| formula | space group | case | lab value | functional | remark | result |
|---|---|---|---|---|---|---|
| SrScS2 | R-3m, No. 166 | on the lattice of CaScS2 | - | r2SCAN | - | bulk modulus B 108 GPa |
| LaLiCdAs2 | P3m1 | - | - | HSE06 | - | ΔE_f -1.1 eV per atom |
| Rb2KNaCu2P2 | Pm, No. 6 | - | - | r2SCAN | - | directional harmonic mean hole mass ⟨1/m_h*⟩⁻¹ 1.860 m₀ |
| Mg2LuWO6 | C2/m | - | - | PET-OMAD-S (machine-learned potential) | - | bulk modulus B 130 GPa |
| HoSH | P-6m2, No. 187 | on the lattice of HoSeH | - | PBEsol | - | density of states within about 0.2 eV of the Fermi energy 2.351 states/eV per atom; Fermi velocity averaged over the Fermi surface 0.346 10⁵ m/s; spin polarization near E_F -96.54 %; highest spin magnetic moment among all atomic sites 3.775 μ_B |
| Cd5Hg2Se7 | R3m, No. 160 | - | - | r2SCAN | - | density 6.173 g/cm3; mean nearest-neighbour (NN) spacing 2.662 Å; unit-cell parameter a 4.354 Å; cell length c 74.52 Å; average distance from the Hg site to its 4 nearest neighbors 2.676 Å |
| Mg4IrPtIn2 | P-6m2, No. 187 | - | - | HSE06 | - | ΔE_f -0.5 eV per atom |
| In2AlN2As | P3m1, No. 156 | -1% biaxial strain in the (0001) plane | - | PBEsol | - | cell volume per atom 17 Å3/atom |
| Ta3CuAu2Zn6 | Cmmm, No. 65 | - | - | rMS-RPBEl | - | density of states within about 0.4 eV of the Fermi energy 0.368 states/eV per atom |
| TlGaCl6 | C2, No. 5 | - | - | DD-r2SCANH | - | strong optical absorption onset E_onset at 10 μm⁻¹ 5.140 eV; reflectance at 589 nm 9.175 %; index of refraction n for 589 nm light 1.869; Im(ñ) at 589 nm 0.000; index of refraction n for 193 nm light 2.109; Im(ñ) at 193 nm 0.485 |
| FeAuPdMn | I-4m2, No. 119 | - | - | PBEsol+DMFT | - | long-time d-shell moment in the paramagnet (maximum over sites) 3.778 μ_B; largest unscreened (instantaneous) d-shell local moment 3.888 μ_B |
| Hf2ZrVMn2Si4 | Cm | +2.4% uniaxial strain along [010], other dimensions held | - | PBEsol | - | E(ε) − E(0) 6.652 meV/atom; uniaxial stress (+ tensile, − compressive) 5.784 GPa |
| InZrCu4 | F-43m, No. 216 | - | - | mBEEF | - | density of states within about 0.2 eV of the Fermi energy 0.572 states/eV per atom |
| Fe3Co4 | I4/mmm | - | - | PBEsol | - | cell volume per atom 11 Å3/atom |
| Sc2GeSe4 | P1, No. 1 | P1 order with 61% unlike pairs | - | PET-OMat-S (machine-learned potential) | - | G_Hill 25.53 GPa; E_Hill 64.81 GPa; maximum zone-centre phonon frequency ω_max of the modelled cell 267.5 cm-1; energy relative to the C2/m ordering 12.70 meV/atom; Hill-averaged Poisson ratio 0.269; longitudinal sound speed in the polycrystalline material 4.191 km s⁻¹ |
| GePBr | P63mc, No. 186 | at 1 GPa | - | CHGNet 0.3.0+D3(BJ) (machine-learned potential) | without LO-TO splitting | highest-frequency Γ mode without LO–TO splitting 268 cm-1 |
| C22H18O2 | P-1, No. 2 | at 2 GPa | - | HSE06+D3(BJ) | - | computed electronic band gap 3.0 eV |
| HfTiLiCuSn4 | Pmm2, No. 25 | - | - | PET-OMat-S (machine-learned potential) | - | lowest optical-branch frequency at the BZ center (negative for an imaginary mode) 60.88 cm-1 |
| Zr2TaNbGe2 | Immm, No. 71 | -2.4% biaxial strain in the (001) plane | - | PBEsol | - | E(ε) − E(0) 24.32 meV/atom; average in-plane normal stress (+ tensile, − compressive) -9.228 GPa |
| CF4 | Cmc21 | at 1 GPa | - | PBEsol+D3 | doubtful | directional harmonic mean hole mass ⟨1/m_h*⟩⁻¹ 5.601 m₀ |
| Ru3RhCo6 | P3m1, No. 156 | - | - | PBEsol | doubtful | density of states within about 0.2 eV of the Fermi energy 1.006 states/eV per atom; spin polarization near E_F -14.20 %; highest spin magnetic moment among all atomic sites 1.680 μ_B |
| C6H14Cl4CoN2 | P21/c | - | volume 10.79 Å³/atom (120 K, diffraction) | r2SCAN+D3(BJ) | - | cell volume per atom 10 Å3/atom |
| Cs2AgInCl6 double perovskite | - | - | - | M05-2X | - | computed electronic band gap 5.3 eV |
| Co2Cu2Ni | P-1 | P-1 order with 61% unlike pairs | - | r2SCAN | - | density of states within about 0.4 eV of the Fermi energy 0.729 states/eV per atom; spin polarization near E_F -63.11 %; G_Hill 68.35 GPa; E_Hill 182.3 GPa; maximum zone-centre phonon frequency ω_max of the modelled cell 287.1 cm-1; highest spin magnetic moment among all atomic sites 1.981 μ_B |